formula; space group; observed; method; atomic volume [Å³ per atom]
CaRh2GaSi; P4/nmm; -; MACE-MPA-0 (machine-learned potential); 18
Sc5Sb2P2Se; C2/m; -; PET-OMat-S (machine-learned potential); 22
Fe5Sn; P2/m; -; DFT (PBEsol); 12
SnS2; R-3m; -; r2SCAN+D3(BJ); 23
Zr4TaC4; I4/m; -; DFT (PBEsol); 14
Ba4IrRh3Sb4F4; I-42m; -; PET-MAD-S 1.6 (machine-learned potential); 23
Zr4CN3; P4/mmm; -; PET-OMat-S (machine-learned potential); 12
ScTi3; Cmcm; -; MACE-MPA-0 (machine-learned potential); 18
Hf2Zr2CN; C2; -; DFT (r2SCAN); 16
Ga3B2NP4; R3m; -; DFT (r2SCAN); 15
trigonal BaSi2; P-3m1; volume = 25.20 Å³/atom (diffraction); DFT (r2SCAN); 26
Sn3SiS4Te4; P1; -; r2SCAN+D3(BJ); 32
AlGaPbBr6; R3; -; r2SCAN+D3(BJ); 33
In4Bi2SeS; F222; -; hybrid DFT (HSE06); 27
Hf4SeSTe6; P3m1; -; optPBE-vdW; 31
LuSc3C3; Cc; -; hybrid DFT (HSE06); 14
HfTaIr6; Fm-3m; -; PET-MAD-S 1.6 (machine-learned potential); 15
CaC4O4; I41/amd; -; PET-OMat-S (machine-learned potential); 14
YbAuIn2; Cmcm; volume = 23.16 Å³/atom (diffraction); MACE-MPA-0 (machine-learned potential); 24
Ba3Rh3Cu2IrSn6; F222; -; DFT (r2SCAN); 24
ScSe; Cmcm; ScSe (Fm-3m): volume = 20.09 Å³/atom (diffraction); DFT (PBEsol); 20
NaLiMnI3Br; P1; -; DFT (PBEsol); 37
Tl2LiAgI2Cl2; Pmm2; -; DFT (PBEsol); 30
In3Al2P5; C2; -; MACE-MPA-0+D3(BJ) (machine-learned potential); 23